In2AuCa (Cmcm) / r²SCAN / volume 23.6 Å^3/atom; vs experiment: volume 23.29 Å³/atom (diffraction)
KCuSe2 (P4/mbm), no spin / rev-vdW-DF2 / volume 25.5 Å^3/atom
Nd3N2 (P-3m1) / r²SCAN / volume 21.5 Å^3/atom
Al2SnO5 (P-1), temperature: 300, grain: 20, mass of: Sn, mass: 28.1 / Boltzmann equation in r2SCAN, with Sn's mass set to 28.1 / Tr(κ_ph)/3 at T = 300 K from the phonon Boltzmann equation at the r2SCAN level, with one atomic species assigned a different mass 13.84 W m⁻¹ K⁻¹ / largest principal value of the r2SCAN BTE lattice thermal conductivity tensor at 300 K with the mass of one element artificially altered 17.57 W m⁻¹ K⁻¹ / lowest directional κ_L at 300 K (r2SCAN, phonon BTE, mass of one element altered) 10.54 W m⁻¹ K⁻¹ / ratio of κ_ph along the most conductive direction to that along the least conductive at 300 K with one element assigned a different mass (Boltzmann transport, r²SCAN meta-GGA) 1.67 / direction-averaged κ_L at 300 K without isotope scattering (r2SCAN phonon BTE, modified atomic mass for one element) 13.87 W m⁻¹ K⁻¹ / average phonon linewidth-to-frequency ratio at 300 K from the r2SCAN Boltzmann transport equation with the mass of one element modified 1.11 %